- HfZrS4 (P2/m): SCAN+rVV10 volume 22.7 Å³/atom
- AgCo4Sn (F-43m): MACE-MPA-0 (machine-learned potential) volume 13.6 Å³/atom
- Sn2HfSiO8 (C2/m): LDA volume 10.7 Å³/atom
- S (Cmcm): HSE06+D3 volume 25.8 Å³/atom [expt.: S (Fddd): volume = 26.15 Å³/atom (293 K, diffraction)]
- Ba2ZrNbO6 (Fm-3m), at 6 GPa: r2SCAN+SOC volume 13.9 Å³/atom
- Sr3Sc2Cu2O5Se2 (I4/mmm): r2SCAN volume 16.0 Å³/atom
- Ga3AlPAs3 (R3m), +1.2% biaxial strain in the (11-20) plane: PBEsol volume 22.4 Å³/atom
- Pt2IrCu3 (P4/mmm): PBEsol volume 13.1 Å³/atom
- A15 Ta3Au: r2SCAN volume 17.7 Å³/atom [expt.: volume = 17.78 Å³/atom (diffraction)]
- Rb2Cu2HfS4 (C222), +1.5% uniaxial strain along [001]: HSE06 volume 25.2 Å³/atom
- BiSb3S4Te2 (Cm): HSE06+D3(BJ) volume 25.7 Å³/atom
- InAlN2 (R-3m), at 12 GPa: PBEsol volume 9.9 Å³/atom
- SnSi3 (C2/m): MACE-MPA-0 (machine-learned potential) volume 23.8 Å³/atom
- Ta3NbW2Mo2 (Pmm2): r2SCAN volume 16.7 Å³/atom
- TiCoAl2 (P4/mmm): TM volume 13.5 Å³/atom
- PtCu6Zn (P4/mmm): MACE-MPA-0 (machine-learned potential) volume 12.8 Å³/atom
- CaSiPAs (I212121): PBEsol volume 22.2 Å³/atom
- AlO (I4/mmm): SCAN volume 12.7 Å³/atom
- BaCuGe3 (I4mm): r2SCAN volume 21.2 Å³/atom
- AgCuZnSiS4 (I-4): HSE03+SOC volume 19.7 Å³/atom
- CdPb5Se6 (C2/m): r2SCAN volume 28.4 Å³/atom
- PdNiSn (P4/nmm): HSE06 volume 15.8 Å³/atom
- NbAgCo4 (F-43m): LDA volume 11.8 Å³/atom
- Al4N2PAs (Cm): optPBE-vdW volume 15.9 Å³/atom
- CdZn2Se3 (P3m1), at 1.5 GPa: PBEsol+D3(BJ) volume 23.5 Å³/atom
- Pt2Mo-type VNi2 (Immm): MEAM (force field) (remark: doubtful: it relaxed to a cell whose proportions differ from the given one's by over 8%) volume 12.1 Å³/atom [expt.: volume = 11.57 Å³/atom (diffraction)]
- YAuSi (P63mc): SCAN (remark: doubtful) volume 20.4 Å³/atom [expt.: volume = 20.03 Å³/atom (diffraction)]
- AuCu3 (R-3m): r2SCAN volume 13.0 Å³/atom [expt.: AuCu3 (Pm-3m): volume = 13.08 Å³/atom (diffraction)]
- BaCaAg2As2 (P-3m1): r2SCAN volume 24.9 Å³/atom
- Mg2CdTe3 (Cmc21): optB88-vdW volume 34.6 Å³/atom
- CsKPH (P3m1): PBEsol volume 29.9 Å³/atom
- SrCa3Mg6Ga2 (R3m): PET-OMat-S (machine-learned potential) volume 26.8 Å³/atom